1. CoCu (space group P6̄m2): EAM (force field) atomic volume 11.5 Å³ per atom
2. Li₃CuO₃ (space group P4₂/mnm): PET-OMat-S+D3(BJ) (machine-learned potential) atomic volume 9.4 Å³ per atom
3. GeSb₂Se₂Te₂ (space group I4̄m2): GGA-PBEsol atomic volume 28.5 Å³ per atom
4. ScPb2NbO6 (space group Pmm2), -1.5% biaxial strain in the (010) plane: SevenNet-l3i5 (machine-learned potential) atomic volume 14.1 Å³ per atom
5. Cd₂MgSeTe₂ (space group P3m1), +2% biaxial strain in the (0001) plane: GGA-PBE atomic volume 34.1 Å³ per atom
6. CuCrO₂ (space group C2/m), at 5 GPa: MACE-MPA-0 (machine-learned potential) (remark: doubtful: it relaxed to a cell whose proportions differ from the given one's by over 8%) atomic volume 11.2 Å³ per atom [observed: CuCrO2 (R-3m) at ambient pressure: volume 10.91 Å³/atom (diffraction)]
7. AlB₂As₃ (space group P3̄m1): PBE+D3(BJ) atomic volume 16.2 Å³ per atom
8. Ga₄AlN₅ (space group C2/m): GGA-PBE atomic volume 9.5 Å³ per atom
9. ScAlO₃ (space group R3c): GGA-PBEsol atomic volume 9.7 Å³ per atom [observed: ScAlO3 (Pnma): volume 9.30 Å³/atom (293 K, diffraction)]
10. BaSrTi₂O₆ (space group P4/mmm): LDA+U atomic volume 12.1 Å³ per atom
11. Pd₂PtCo₃O₆ (space group C2/m), at 5 GPa: GGA-PBE atomic volume 10.3 Å³ per atom
12. LiPtCdGa (space group F4̄3m): GGA-PBEsol atomic volume 15.4 Å³ per atom
13. Ni2InGe (space group Fm-3m): RPBE atomic volume 14.9 Å³ per atom
14. AlAsO4 (space group P3121), +3% biaxial strain in the (0001) plane: GGA-PBE atomic volume 15.3 Å³ per atom [observed: unstrained AlAsO4 (P3121): volume 13.63 Å³/atom (293 K, diffraction)]
15. Cs₂RbTaO₈ (space group I4̄2m): MACE-MPA-0 (machine-learned potential) atomic volume 19.5 Å³ per atom
16. Ru₄GeSi₃ (space group R3): GGA-PBEsol atomic volume 13.2 Å³ per atom